DFT results

| compound | symmetry | case | theory | work function [eV] | experiment |
|---|---|---|---|---|---|
| Al | Fm-3m | (110) surface | r2SCAN | 4.0 | work function 4.3 eV (fcc, (110) face, ultraviolet photoemission) |
| TiPt2Cu (114) | I4/mmm | - | r2SCAN | 4.5 | - |